First-principles data

crystal	space group	case	method	remark	volume per atom [Å^3/atom]	lab value
orthorhombic InSn	Cmme	P = 0.5 GPa	rev-vdW-DF2	-	28	-
orthorhombic AsCo2Pr2Pt6	Amm2	-	DFT (PBE)	-	18	-
Pt2GeSi	Pmc21	+0.75% uniaxial strain along [010]	MACE-MPA-0 (machine-learned potential)	-	16	-
rhombohedral scandium trichloride	R-3	biaxial ε∥ = +4.5%, (0001) plane	PBE+D3(BJ)	doubtful	28	unstrained ScCl3 (R-3): volume 26.11 Å³/atom (293 K, diffraction)